DFT results

rMS-RPBEl run on Bi1 K1 Mg2 Rb1 Sb1 (Aem2, no. 39) (remark: doubtful: it includes the strain energy of another functional's geometry) finished: formation energy = -0.5 eV/atom
rev-vdW-DF2 run on nitronium nitrate (nitric anhydride) finished: electron effective mass = 8.12 m_e
LAK run on Mn2 O8 Sr1 (P-3m1, no. 164) finished: calculated smallest direct gap = 1.939 eV
DFT-HSE06 run on CsMg4N2As (P4/mmm) finished: onset of strong absorption (10 per μm) = 3.072 eV, reflectance at 589 nm = 18.65 %, refractive index at 589 nm = 2.509, extinction coefficient at 589 nm = 0.156, refractive index at 193 nm = 1.789, extinction coefficient at 193 nm = 1.657
DFT-HSE06 run on S7 Ta1 Y3 (Cmcm, no. 63) finished: calculated band gap = 1.6 eV
PET-MAD-S 1.6 (machine-learned potential) run on Ag4 Sr1 (I4/mmm, no. 139) (remark: without LO-TO splitting) finished: highest zone-center phonon = 169 cm-1
DFT-PBEsol run on Al2 Co3 (R-3m, no. 166), -0.8% uniaxial strain along [0001] finished: density of states within about 0.2 eV of the Fermi level = 1.099 states/eV per atom, spin polarisation near the Fermi level = -67.25 %, largest spin moment on one atom = 0.879 μB, energy relative to the unstrained cell = 0.720 meV/atom, uniaxial stress, positive in tension = -2.209 GPa
DFT-PBEsol run on In3AsSb2 (Cm), -0.8% uniaxial strain along [010] finished: density of states within about 0.2 eV of the Fermi level = 0.404 states/eV per atom
MS-PBEl run on AgInGa5 (P4/mmm) finished: calculated band gap = 0.0 eV
DFT-PBEsol run on Pb1 Si2 Sn1 Ti4 (P2/m, no. 10) finished: volume = 19 Å³/atom
DFT (LDA) run on C1 Cr1 N1 Ti3 (Amm2, no. 38), spins parallel finished: density of states within about 0.4 eV of the Fermi level = 0.603 states/eV per atom, spin polarisation near the Fermi level = -0.68 %, largest spin moment on one atom = 0.205 μB
MACE-MPA-0 (machine-learned potential) run on As1 Bi1 Cd1 O5 (P-1, no. 2), +3% biaxial strain in the (001) plane finished: energy relative to the unstrained cell = 7.229 meV/atom, mean in-plane stress, positive in tension = 2.350 GPa
MS1 run on CoNi3Se2S2 (Cmm2) finished: magnetic moment = 0.1 μB/atom
DFT-HSE06 run on Bi1 In1 Se2 (R3m, no. 160), +1.5% uniaxial strain along [1-100] finished: calculated band gap = 0.6 eV
DFT-r2SCAN run on B4 N1 P1 Sb2 (Pmm2, no. 25) finished: volume = 13 Å³/atom
DFT-r2SCAN run on MgTlO6Br (P312) finished: lattice constant a = 5.071 Å, lattice constant c = 4.667 Å
PBE0 run on Na1 Se2 Yb1 (P63/mmc, no. 194) (remark: 4f levels left out) finished: calculated band gap = 3.4 eV [measured: Na1 Se2 Yb1 (R-3m): optical gap = 1.9 eV (roughly, at an unstated temperature, by optical absorption)]
DFT (LDA) run on Sc4 Sn1 Te7 (P-3m1, no. 164) finished: volume = 28 Å³/atom
HSE06@PBE run on HfZr2SiO8 (Immm) finished: calculated band gap = 4.4 eV
GW (G₀W₀@PBE) run on Cs2 Pd1 S2 (Cmc21, no. 36), -3.6% biaxial strain in the (100) plane, other dimensions held finished: calculated band gap = 2.2 eV
PBEsol+DMFT run on PtCuF4 (Immm), +1.5% uniaxial strain along [100] finished: largest lasting moment of a d shell in the paramagnet = 0.963 μB, largest instantaneous moment of a d shell = 0.994 μB
BEEF-vdW run on Pt1 S8 Sn1 V2 (P2/m, no. 10) (remark: doubtful: it relaxed to a cell whose proportions differ from the given one's by over 8%) finished: magnetic moment = 0.2 μB/atom
DFT-PBEsol run on Al2 Mo3 N2 Nb1 (P3m1, no. 156) finished: density of states within about 0.2 eV of the Fermi level = 0.806 states/eV per atom
DFT-PBEsol run on Sm6TaO12 (R-3) finished: largest spin moment on one atom = 4.921 μB
MVS run on SrO2 (strontium dioxide) (I4/mmm, no. 139), at 6 GPa finished: calculated smallest direct gap = 3.354 eV
DFT-r2SCAN run on Mo2 Ni1 W2 (P1, no. 1), +1.5% biaxial strain in the (001) plane finished: volume = 15 Å³/atom
DFT-r2SCAN run on Sb2O3 (diantimony trioxide) (P-421c, no. 114) finished: electron effective mass = 0.46 m_e
r²SCAN+D3(BJ) run on COS (R3m), +1% biaxial strain in the (10-10) plane finished: electron effective mass = 1.69 m_e
rev-vdW-DF2 run on ordered GaTe0.25Se0.75 (P63mc, no. 186), +1.5% uniaxial strain along [1-100] finished: energy relative to the unstrained cell = 1.205 meV/atom, uniaxial stress, positive in tension = 1.061 GPa
DFT-PBEsol run on Zr3NiGe2Si2 (Pmm2) finished: formation energy = -0.6 eV/atom
HSE06+D3 run on C1 S14 (R-3m, no. 166), at 4 GPa finished: calculated band gap = 3.3 eV
PET-MAD-S 1.6 (machine-learned potential) run on Ba2 Pd2 Pt2 Sb3 (I-4m2, no. 119) finished: shear modulus (Hill average) = 27.40 GPa, Young's modulus (Hill average) = 73.79 GPa, elastic constant C11 = 120.8 GPa, elastic constant C12 = 43.57 GPa, elastic constant C13 = 67.29 GPa, elastic constant C33 = 131.7 GPa